Calculated properties

SevenNet-0 (machine-learned potential) predicts that BaSrSe2O8 [P-3m1] has a volume of 19.4 Å³/atom.
PET-OMat-S (machine-learned potential) predicts that Cu1 Mg1 Se4 Zn2 [I4̄2m] has a volume of 23.7 Å³/atom.
SevenNet-l3i5 (machine-learned potential) gives ZrScRu7 [Cm] a lowest optical phonon at the zone centre (negative if imaginary) of 33.22 cm⁻¹.
r2SCAN meta-GGA predicts that BeCu2SiTeSe3 [Cm] (remark: doubtful: it includes the strain energy of another functional's geometry) has an energy relative to the P1 order with 67% unlike pairs of 31.29 meV/atom.
r2SCAN meta-GGA predicts that Cd1 Hg1 Mg4 Se8 Zn2 [Pm] has a hole mass (harmonic mean over directions) of 0.391 m_e.
In experiments on unstrained V3Pd (Pm-3n), the volume is 14.07 Å³/atom (diffraction). r2SCAN+D3(BJ)+SOC predicts that A15 V₃Pd [Pm3̄n] (+0.5% strain applied along the [111] axis) has a volume of 13.4 Å³/atom.
MACE-MPA-0 (machine-learned potential) gives Ca2 O8 Ta3 [C2/m] an energy of formation of -2.91 eV/atom.
DFT (PBEsol) predicts that Ge1 Nb1 Zn2 [P4/mmm] has a lowest optical phonon at the zone centre (negative if imaginary) of 95.59 cm⁻¹.
HSE06 hybrid DFT gives Hf1 Nb1 S6 Sn1 [R3] (remark: doubtful: it includes the strain energy of another functional's geometry) an energy of formation of -0.98 eV/atom.
r2SCAN meta-GGA gives Co5 Ge6 Ni1 Zr1 [Cmm2] (under biaxial strain of -1% in the (010) plane) a volume of 12.9 Å³/atom.
r2SCAN meta-GGA predicts that HgMgSeTe [P-4m2] has a volume of 31.1 Å³/atom.
r2SCAN meta-GGA predicts that Ba1 Hf1 S4 [C2/c] has a volume of 29.9 Å³/atom.
DFT (PBEsol) predicts that L21 Ni₂MnAl has a density of states within about 0.2 eV of the Fermi level of 0.667 states/eV per atom, a mean Fermi velocity of 4.255 10⁵ m/s, a spin polarisation near the Fermi level of -32.75 % and a largest spin moment on one atom of 3.185 μB.
r2SCAN meta-GGA gives Cu1 Mn1 Pt12 Ta2 [I4/mmm] (under biaxial strain of -0.5% in the (001) plane) a net moment of 0.30 μB/atom.
DFT (PBEsol) predicts that K1 S2 V1 [R3m] has a net moment of 0.50 μB/atom.
r2SCAN meta-GGA gives Co3 Ru3 Ti1 W1 [P4̄m2] a density of states within about 0.2 eV of the Fermi level of 0.999 states/eV per atom.